Simulation summary

When the In_Al defect in monoclinic Ca3Al2As4 [C2/c] (1 in 8) is calculated with DFT (PBEsol), the theoretical largest energy gap near the Fermi level is 0.967 eV and the theoretical energy of the lowest unoccupied state relative to the highest occupied state is 0.967 eV. When Ruddlesden–Popper Sr3Ti2O7 is calculated with SCAN, the theoretical largest energy gap near the Fermi level is 2.308 eV and the theoretical energy of the lowest unoccupied state relative to the highest occupied state is 2.308 eV. Experimentally, it has a band gap of 3.44 eV (powder, 295 K, diffuse reflectance). When the Sn_W defect (site 1 of 2) in monoclinic tungstia [P21/c] (1 in 8) is calculated with TASK (remark: doubtful: the k-mesh, or the interpolation on it, may be too coarse), the theoretical largest energy gap near the Fermi level is 1.944 eV. Measurements on WO3 (P21/c) find a band gap of 2.7 eV (n-type). When Sr4Zr4O11 [P1] is calculated with hybrid DFT (HSE06), the theoretical largest energy gap near the Fermi level is 3.195 eV and the theoretical energy of the lowest unoccupied state relative to the highest occupied state is 1.204 eV. When the W_Cu defect in delafossite YCuO2 [R-3m] (1 in 13) is calculated with DD-RSH-CAM (remark: doubtful), the theoretical largest energy gap near the Fermi level is 2.541 eV. Measurements on undoped YCuO2 (phase not stated) find an optical gap of 3.5 eV. When rhombohedral Ga5Al3N8 [R3m] is calculated with mTASK, the theoretical largest energy gap near the Fermi level is 3.139 eV and the theoretical energy of the lowest unoccupied state relative to the highest occupied state is 3.139 eV. We ran hybrid DFT (HSE06) on monoclinic Ga3Al2NP4 [Cm] and found that its theoretical largest energy gap near the Fermi level is 1.718 eV and its theoretical energy of the lowest unoccupied state relative to the highest occupied state is 1.718 eV. When the As_Te defect (3-fold site) in orthorhombic AgTe3I [Pmna] (1 in 24) is calculated with DFT (r2SCAN), the theoretical largest energy gap near the Fermi level is 1.077 eV and the theoretical energy of the lowest unoccupied state relative to the highest occupied state is 0.000 eV. We ran hybrid DFT (HSE06) on the Sr_Ba defect in orthorhombic BaTeS3 [Pnma] (12.5% Sr) and found that its theoretical largest energy gap near the Fermi level is 2.733 eV and its theoretical energy of the lowest unoccupied state relative to the highest occupied state is 2.733 eV. When the Sb_Hg defect in zinc-blende mercury(II) telluride (25% Sb) is calculated with PBEsol+D3, the theoretical largest energy gap near the Fermi level is 0.389 eV and the theoretical energy of the lowest unoccupied state relative to the highest occupied state is 0.000 eV. In the lab, undoped HgTe (F-43m) shows a band gap of 0 eV (a semimetal, at an unstated temperature). We ran r²SCAN+rVV10 on the Rh_Al defect (next to 1 N) in rhombohedral Al6C3N2 [R-3m] (1 in 24) (remark: doubtful: the moment doesn't fit the electron count, so bands are partly filled on this k-mesh) and found that its theoretical largest energy gap near the Fermi level is 1.115 eV and its theoretical energy of the lowest unoccupied state relative to the highest occupied state is 0.000 eV. When orthorhombic LaGaSe2 [Pmn21] is calculated with hybrid DFT (HSE06), the theoretical largest energy gap near the Fermi level is 2.172 eV and the theoretical energy of the lowest unoccupied state relative to the highest occupied state is 2.172 eV. When the Br_S defect (site 1 of 3) in triclinic HfSn3S4Se4 [P1] (1 in 12) is calculated with r²SCAN+D3(BJ), the theoretical largest energy gap near the Fermi level is 0.662 eV and the theoretical energy of the lowest unoccupied state relative to the highest occupied state is 0.000 eV. We ran DD-r²SCANH on the V_Te[0] defect in rhombohedral lutetium sesquitelluride [R-3] (30-atom cell) and found that its theoretical largest energy gap near the Fermi level is 0.870 eV and its theoretical energy of the lowest unoccupied state relative to the highest occupied state is 0.862 eV. We ran hybrid DFT (HSE06) on the Sb_In[0] defect (site 1 of 3) in monoclinic In3Al3P5Sb [Cm] (36-atom cell) and found that its theoretical largest energy gap near the Fermi level is 1.046 eV and its theoretical energy of the lowest unoccupied state relative to the highest occupied state is 1.046 eV. We ran DFT (LDA) on a neutral Sb-on-Lu antisite in LuSb2O4Cl [P4/mmm] (32-atom cell) and found that its theoretical largest energy gap near the Fermi level is 0.716 eV and its theoretical energy of the lowest unoccupied state relative to the highest occupied state is 0.716 eV. We ran TPSSh on the V_O[0] defect (3-fold site) in rhombohedral KLa2TaO6 [R3] (30-atom cell) (remark: doubtful: the cells may differ in a second way, such as a distortion that only some of them made, so their differences needn't come from the stated change) and found that its theoretical largest energy gap near the Fermi level is 3.088 eV and its theoretical energy of the lowest unoccupied state relative to the highest occupied state is 0.897 eV. When orthorhombic Al8P6AsSb [Amm2] is calculated with TASK, the theoretical largest energy gap near the Fermi level is 1.717 eV and the theoretical energy of the lowest unoccupied state relative to the highest occupied state is 1.717 eV. When S substituting for Se (site 8 of 8) in Pb5Zn5Se8Te2 [P1] (1 in 16) is calculated with hybrid DFT (HSE06), the theoretical largest energy gap near the Fermi level is 1.341 eV and the theoretical energy of the lowest unoccupied state relative to the highest occupied state is 1.341 eV. When WMo3S4Se4 [Imm2] is calculated with hybrid DFT (HSE06), the theoretical largest energy gap near the Fermi level is 1.474 eV and the theoretical energy of the lowest unoccupied state relative to the highest occupied state is 1.474 eV. When the Sn_Ga defect (next to 1 As and 3 Sb) in orthorhombic Ga2AsSb [Pmn21] (1 in 16) is calculated with hybrid DFT (HSE06), the theoretical largest energy gap near the Fermi level is 0.489 eV and the theoretical energy of the lowest unoccupied state relative to the highest occupied state is 0.000 eV. In the lab, undoped GaAs0.5Sb0.5 (alloy, F-43m) shows a band gap of 0.81 eV. We ran DD-r²SCANH on the V_S[0] defect in rhombohedral Cu3NbS3Se [R3m] (32-atom cell) and found that its theoretical largest energy gap near the Fermi level is 2.243 eV and its theoretical energy of the lowest unoccupied state relative to the highest occupied state is 2.243 eV. When the Zn_Mg[0] defect (site 1 of 3) in trigonal Mg3Hg2ZnTe6 [P3m1] (36-atom cell) is calculated with EV93, the theoretical largest energy gap near the Fermi level is 0.631 eV and the theoretical energy of the lowest unoccupied state relative to the highest occupied state is 0.631 eV. We ran rVV10 on the I_i[0] defect in monoclinic InAlI4 [P21/m] (24-atom cell) and found that its theoretical largest energy gap near the Fermi level is 1.737 eV and its theoretical energy of the lowest unoccupied state relative to the highest occupied state is 0.073 eV. When the O_F defect (next to 4 Rb) in tetragonal Rb3PdF5 [P4/mbm] (1 in 20) is calculated with hybrid DFT (HSE06) (remark: doubtful), the theoretical largest energy gap near the Fermi level is 2.999 eV. We ran DFT (r2SCAN) on S substituting for Cl in Rb2AuCl [R-3m] (1 in 7) and found that its theoretical largest energy gap near the Fermi level is 2.316 eV and its theoretical energy of the lowest unoccupied state relative to the highest occupied state is 0.707 eV. We ran hybrid DFT (HSE06) on the Rh_Si defect in 2H-carborundum (1 in 36) (remark: doubtful) and found that its theoretical largest energy gap near the Fermi level is 1.627 eV, its total spin magnetic moment of the cell is 0.500 μ_B and its largest atomic spin magnetic moment is 0.255 μ_B. As measured, undoped SiC (2H, P63mc) has a band gap of 3.2 eV. We ran hybrid DFT (HSE06) on CaLa2HfO6 [P21/c] and found that its theoretical largest energy gap near the Fermi level is 6.406 eV and its theoretical energy of the lowest unoccupied state relative to the highest occupied state is 6.406 eV. We ran hybrid DFT (HSE06) on cubic cadmium polonide [F-43m] and found that its theoretical largest energy gap near the Fermi level is 0.209 eV and its theoretical energy of the lowest unoccupied state relative to the highest occupied state is 0.209 eV. We ran DFT (PBEsol) on SrZrP2O8 [P-1] and found that its theoretical largest energy gap near the Fermi level is 4.356 eV and its theoretical energy of the lowest unoccupied state relative to the highest occupied state is 4.356 eV. When the Ir_Sc[0] defect in rhombohedral Sc6IrO12 [R-3] (38-atom cell) is calculated with DFT (PBEsol), the theoretical largest energy gap near the Fermi level is 1.348 eV and the theoretical energy of the lowest unoccupied state relative to the highest occupied state is 0.019 eV. We ran hybrid DFT (HSE06) on Ca substituting for Mg in zinc-blende MgSe [F-43m] (1 in 27) and found that its theoretical largest energy gap near the Fermi level is 3.636 eV and its theoretical energy of the lowest unoccupied state relative to the highest occupied state is 3.636 eV. When undoped MgSe (zinc blende, F-43m) is measured, the band gap is 4.05 eV (300 K).